According to r²SCAN, the (221) surface of V3W (Pm-3n) has an electron work function of 3.95 eV. According to r²SCAN, a (10-10)-oriented 4H-RuBaO₃ surface (P6₃/mmc, #194) has an electron work function of 2.71 eV. At the r²SCAN level, a (001)-oriented Ti₄ScC₄O surface (P4/nmm, #129) shows an electron work function of 1.29 eV. According to r²SCAN, the (100) surface of Y2InSi2 (P4/mbm) has an electron work function of 3.89 eV. According to r²SCAN, a (211)-oriented Mo₃B₂ surface (P4/mbm, #127) has an electron work function of 4.42 eV. According to r²SCAN, a (001)-oriented Hg₆Pr surface (P4/mmm, #123) has an electron work function of 3.61 eV. At the r²SCAN level, the (116) surface of LaCu2Ga8 (I4/mmm) shows an electron work function of 4.37 eV. According to r²SCAN, a (001)-oriented AgBa₂O₄ surface (I4/mmm, #139) has an electron work function of 3.47 eV. According to r²SCAN, a (221)-oriented NiCo₂Fe surface (P4/mmm, #123) has an electron work function of 4.60 eV. At the r²SCAN level, a (105)-oriented Ga₂Cu₂Ba surface (I4/mmm, #139) shows an electron work function of 2.94 eV. According to r²SCAN, the (001) surface of ScTi2Ru3 (P4/mmm) has an electron work function of 2.74 eV. According to r²SCAN, the (10-10) surface of V2GaC (P63/mmc) has an electron work function of 4.31 eV. According to r²SCAN, the (001) surface of Co4PtGa5 (P4/mmm) has an electron work function of 4.76 eV. At the r²SCAN level, the (311) surface of LuC (Fm-3m) shows an electron work function of 2.96 eV. At the r²SCAN level, a (001)-oriented D022 Pt₃Ta surface (I4/mmm, #139) shows an electron work function of 4.63 eV. At the r²SCAN level, a (112)-oriented Re₂PrSiC surface (Cmcm, #63) shows an electron work function of 3.95 eV. At the r²SCAN level, a (121)-oriented AlCr₄B₄ surface (Immm, #71) shows an electron work function of 4.91 eV. According to r²SCAN, a (10-12)-oriented Ti₂ScB₆ surface (R-3m, #166) has an electron work function of 4.02 eV. According to GGA-PBEsol, the (111) surface of NbV3O (P4/mmm) has an electron work function of 3.66 eV. According to r²SCAN, a (110)-oriented Be₆Cu₇ surface (I4/mmm, #139) has an electron work function of 5.07 eV. According to r²SCAN, a (111)-oriented Ga₇Rh₃ surface (Im-3m, #229) has an electron work function of 4.37 eV. According to r2SCAN+rVV10, a (0001)-oriented PtTe₂ surface (R-3m, #166) has an electron work function of 4.55 eV. Experiment gives PtTe2 (1T, P-3m1) a work function of 4.65 eV (single crystal, (001) face, ultraviolet photoelectron spectroscopy). According to r²SCAN, a (0001)-oriented hexagonal MgB₂ surface has an electron work function of 3.59 eV. According to r²SCAN, a (310)-oriented ordered Y₂In₀.₅Al₀.₅Si₂ surface (P4/m, #83) has an electron work function of 3.55 eV. At the r²SCAN level, a (001)-oriented VSi₂ surface (Fddd, #70) shows an electron work function of 4.23 eV. When VSi2 (P6222) is measured, the work function is 3.2 eV (298 K). At the r²SCAN level, a (021)-oriented ε-SnAg₃ surface (Pmmn, #59) shows an electron work function of 4.34 eV. At the r²SCAN level, a (210)-oriented Zn₉Be₂Ca surface (I4₁/amd, #141) shows an electron work function of 4.08 eV. According to r²SCAN, a (01-15)-oriented Al₂Pt₅O₄ surface (R-3m, #166) has an electron work function of 5.19 eV. According to r²SCAN, a (11-23)-oriented beta′-Mg₉Si₅ surface has an electron work function of 3.95 eV. According to r²SCAN, the (001) surface of CaCo4 (I4/mmm) has an electron work function of 2.78 eV. At the r²SCAN level, a (131)-oriented IrSrO₃ surface (Cmcm, #63) shows an electron work function of 3.69 eV. Measurements on IrSrO3 (orthorhombic perovskite, Pnma) find a work function of 5.3 eV (film, XPS secondary electron cut-off). At the r²SCAN level, the (0001) surface of α-Ta2C (P-3m1) shows an electron work function of 4.95 eV.